First-principles data

hcp Rh [P63/mmc]
functional: DFT (PBE)
V/N: 14.2 Å^3/atom
experiment: Rh (Fm-3m): volume 13.75 Å³/atom (diffraction)